Calculated properties

DFT-PBE predicts that rhombohedral AlBAs$_2$ in R3m, #160 (-0.75% biaxial strain parallel to (0001)) has an energy relative to the unstrained cell of 1.251 meV/atom and a mean in-plane stress, positive in tension of -1.395 GPa.
When unstrained La2O3 (Ia-3) is measured, the volume is 18.62 Å³/atom (diffraction). LAK gives hexagonal lanthanum oxide (-3.6% [0001] uniaxial strain) a volume of 16.7 Å³ per atom.
DFT-PBE predicts that alpha-magnesium (remark: doubtful) has a mean Fermi velocity of 9.209 10⁵ m/s.
DFT-PBE gives rhombohedral AlInO$_3$ in R3m, #160 (-1.2% biaxial strain parallel to (0001)) a mean electron mass of 0.26 electron masses.
Experiment gives BaS (Fm-3m) at ambient pressure a volume of 32.58 Å³/atom (diffraction). DFT-PBEsol predicts that rock-salt barium sulfide (at 2 GPa) has a volume of 30.6 Å³ per atom.
RPBE gives cubic aluminum phosphide (+2% biaxial strain parallel to (001)) an energy relative to the unstrained cell of 6.347 meV/atom and a mean in-plane stress, positive in tension of 2.371 GPa.
In experiments on unstrained Cs2TeI6 (cubic, Fm-3m), the density is 4.7 g/cm³. DFT-PBEsol predicts that cubic cesium tellurium iodide (Cs$_2$TeI$_6$) in Fm-3m, #225 (+1.6% biaxial strain parallel to (001)) has a density of 4.836 g/cm³, a mean distance to the nearest neighbour of 3.194 Å, a shortest distance from Te to its first shell of neighbours of 2.930 Å, a longest distance from Te to its first shell of neighbours of 2.938 Å and a strain normal to the (001) plane of -1.760 %.
Measurements on SnO2 (P42/mnm) find a band gap of 3.5 eV (approximate). DFT-HSE06 gives cassiterite (tin dioxide) a computed band gap of 2.63 eV.
In experiments on TaMoN (P4/nmm), the volume is 12.34 Å³/atom (diffraction). DFT-r2SCAN gives TaMoN in R3m a volume of 12.7 Å³ per atom.
When RuAl (Pm-3m) at ambient pressure is measured, the volume is 13.39 Å³/atom (diffraction). DFT-r2SCAN gives B2 ruthenium aluminide in Pm-3m, #221 (at 2.5 GPa) a volume of 13.1 Å³ per atom.
DFT-PBEsol gives trigonal TaSiC$_2$ in P3m1, #156 (remark: without LO-TO splitting) a top optical phonon of 730 cm⁻¹.
DFT-PBEsol predicts that hexagonal IrPt$_3$ in P-6m2, #187 (cell parameters taken from Ru$_3$Ir) has a resistivity times mean free path, ρλ (in the basal plane) of 4.489 10⁻¹⁶ Ω m² and a resistivity times mean free path, ρλ (along c) of 5.205 10⁻¹⁶ Ω m².
When unstrained BN (hexagonal, P63/mmc) is measured, the band gap is 5.97 eV (single crystal). DFT-PBEsol gives wurtzite boron nitride (-2% biaxial strain parallel to (10-10)) a computed band gap of 4.83 eV.
RPBE gives D022 vanadium trialuminide (+3% biaxial strain parallel to (001)) a mean Fermi velocity of 2.083 10⁵ m/s.
PBE+D4 predicts that NaInO2 in R-3m (-2.25% uniaxial strain along [0001], other dimensions held) (remark: doubtful) has a hole mass (harmonic mean over directions) of 1.516 m_e.
DFT-PBEsol predicts that trigonal NbHfSi in P3m1, #156 has a resistivity at 300 K of 28.7 μΩ cm.